orthorhombic Co5Fe3 [Pmmm, No. 47] by MACE-MPA-0 (machine-learned potential) → bulk modulus 204 GPa
hexagonal As2CuLaNaNi [P-6m2, No. 187] by r²SCAN+SOC → density of states within about 0.4 eV of the Fermi level 0.502 states/eV per atom
monoclinic BiTaTe4 [C2/m, No. 12] by LAK (remark: doubtful: it includes the strain energy of another functional's geometry) → energy of formation -0.12 eV/atom
rhombohedral BiKO6Zr2 [R3, No. 146] by HSE06 → theoretical band gap 4.92 eV
orthorhombic AuIn2Ni2Pd [Cmmm, No. 65] by r²SCAN → energy of formation -0.13 eV/atom
D019 Fe3Ga [P6_3/mmc, No. 194], -1.5% biaxial strain in the (0001) plane by CHGNet 0.3.0 (machine-learned potential) → volume 11.8 Å³/atom; vs measured: unstrained Fe3Ga (Pm-3m): volume = 12.67 Å³/atom (diffraction)
tetragonal Ba2O6PbTi [P4/mmm, No. 123] by GGA-PBEsol → lowest optical phonon at the zone centre (negative if imaginary) -288.9 cm⁻¹
monoclinic Ga2La3Ni4 [C2/m, No. 12] by r²SCAN → shortest distance from Ni to its first shell of neighbours 2.428 Å, longest distance from Ni to its first shell of neighbours 3.204 Å
L12 Fe3Pt [Pm-3m, No. 221], +0.5% biaxial strain in the (111) plane by LAK → net moment 2.34 μB/atom; vs measured: unstrained Fe3Pt (Cu3Au (L1_2) type, ordered, Pm-3m): saturation moment per atom = 2.2 μB (extrapolated to 0 K, magnetization)
BaSrAgCuO4 [Pmmm] by r²SCAN → density of states within about 0.2 eV of the Fermi level 0.158 states/eV per atom
rhombohedral Cd3SeSnTe3 [R3m, No. 160] by r²SCAN (remark: doubtful) → lattice constant c 41.72 Å
monoclinic O8TiV3 [Pm, No. 6] by r²SCAN → net moment 0.25 μB/atom
trigonal Ba2CaSb2 [P-3m1, No. 164], on the lattice of Ba2SrSb2 by GGA-PBEsol → shear modulus (Hill average) 8.13 GPa, Young's modulus (Hill average) 22.01 GPa, elastic constant C11 37.44 GPa, elastic constant C12 25.51 GPa, elastic constant C13 12.94 GPa
monoclinic Pb3Se4Sn [C2/m, No. 12], at 2 GPa by HSE06 → theoretical band gap 0.32 eV
BaVCoP2 [I-4m2], at 1.5 GPa by r²SCAN → volume 18.9 Å³/atom
orthorhombic BaCuScSe3 [Cmcm, No. 63] by r²SCAN → lattice constant a 4.065 Å, lattice constant b 13.93 Å, lattice constant c 10.25 Å, density 5.523 g/cm³, mean distance to the nearest neighbour 2.616 Å, shortest distance from Sc to its first shell of neighbours 2.723 Å